First-principles data

Crystal & Symmetry & Case & Theory & Remark & Result & experimental value \\
\hline
InGa2NAs2 & P3m1 & - & DFT-r2SCAN & - & lowest optical phonon frequency at Γ (imaginary shown as negative) 45.21 1/cm & - \\
tetragonal K2SnCl6 & - & - & DFT (LDA) & doubtful: it includes the strain energy of another functional's geometry & enthalpy of formation -1.83 eV atom⁻¹ & K2SnCl6 (Fm-3m): formation enthalpy -1518 kJ/mol (single crystal, 298 K) \\
KMgP & P4/nmm & - & DFT-r2SCAN & doubtful & hole conductivity effective mass (directional harmonic mean) 0.788 m_0 & - \\
VW2Si6 & Fmmm & - & SevenNet-l3i5 (machine-learned potential) & - & average volume per atom 13.4 Å3/atom & - \\
BiSbSeTe2 & R3m & -1.2% uniaxial strain along [0001] & DFT (LDA) & - & strain energy per atom 0.497 meV/atom; uniaxial stress σ (positive in tension) -0.445 GPa & - \\
Zn2GaAl3O8 & Cm & +2.4% biaxial strain in the (100) plane & SevenNet-0 (machine-learned potential) & - & average volume per atom 10.6 Å3/atom & - \\
ordered Cd0.75Zn0.25O & C2/m & - & DFT-PBE & - & enthalpy of formation -1.04 eV atom⁻¹ & - \\
Y2CdSe4 & Fd-3m & at 0.5 GPa & DFT (LDA) & - & average volume per atom 26.8 Å3/atom & - \\
hcp Y & P63/mmc & - & PET-OMat-S (machine-learned potential) & - & lowest optical phonon frequency at Γ (imaginary shown as negative) 77.25 1/cm & - \\
ordered Ge0.25Si0.75O2 & P3 & at 3 GPa & DFT-r2SCAN & - & volumetric strain -6.776 % & - \\
Ga2In3P3As2 & Imm2 & - & PET-MAD-S 1.6 (machine-learned potential) & - & lowest optical phonon frequency at Γ (imaginary shown as negative) 51.10 1/cm & - \\
YBO3 & Pm-3m & - & DFT-r2SCAN & - & electron effective mass m* 0.46 m_0 & - \\
MgGeN2 & R3m & +0.75% biaxial strain in the (0001) plane & PBE0@PBE & - & theoretical minimum direct band gap 2.043 eV & MgGeN2 (Pna21): band gap 4.28 eV (film, optical transmittance) \\
Cu2InScO4 & P-3m1 & - & DFT-PBEsol & doubtful & hole conductivity effective mass (directional harmonic mean) 2.281 m_0 & - \\
Sr2ZrTiO6 & Fm-3m & - & DFT-PBEsol & - & lattice parameter a 8.018 Å; crystal density 5.288 g/cm³; mean NN distance 2.136 Å; minimum first-shell distance around Zr 2.063 Å; distance from Zr to its farthest first-shell neighbor 2.063 Å & - \\
zinc-blende SiC & - & - & rev-vdW-DF2 & - & longitudinal acoustic velocity (polycrystalline average) 12.09 km/s; polycrystalline shear wave velocity 7.681 km/s; θD^el 1150 K & longitudinal speed of sound 11.2 km/s (cubic), Debye temperature 1200 K (3C, 300 K); SiC (phase not stated): transverse speed of sound 7.49 km/s \\